CH7N5O3 (P-1): theory against experiment

Volume. Calculations give 8.4 Å³/atom with r²SCAN+rVV10. Experiment gives 9.08 Å³/atom (296 K, diffraction).